Within LDA, chalcopyrite copper aluminum disulfide is found to have a highest zone-centre line's slope with pressure of 6.57 cm⁻¹ per GPa, a highest zone-centre line's Grüneisen parameter of 1.45, a highest Raman-active line's slope with pressure of 6.57 cm⁻¹ per GPa, a least Grüneisen parameter of a zone-centre line above 50 cm⁻¹ of -1.01, a bulk modulus under hydrostatic pressure of 99 GPa and a highest vibration at Γ, without the longitudinal shift of 446 cm⁻¹. Experiment gives it a highest zone-centre phonon of 446 cm⁻¹ (single crystal, 300 K, Raman scattering).